filled skutterudite LaOs4P12: calculated and measured properties

### Bulk modulus
| source | value | notes |
|---|---|---|
| DFT (r2SCAN) | 186 GPa | calculated |
| experiment | 190 GPa | powder, high-pressure synchrotron XRD |

### Lattice constant a
| source | value | notes |
|---|---|---|
| DFT (PBEsol) | 8.072 Å | calculated |
| DFT (PBE) | 8.139 Å | calculated |
| experiment | 8.084 Å | filled skutterudite |
| experiment | 8.082 Å | - |
| experiment | 8.093 Å | skutterudite |

### Band gap
| source | value | notes |
|---|---|---|
| DFT (PBEsol) | 0.00 eV | calculated |
| SCAN | 0.00 eV | calculated |
| DFT (PBE) | 0.00 eV | calculated |
| AM05 | 0.00 eV | calculated |
| DFT (r2SCAN) | 0.00 eV | calculated |
| experiment | 0 eV | filled skutterudite, a metal, no gap |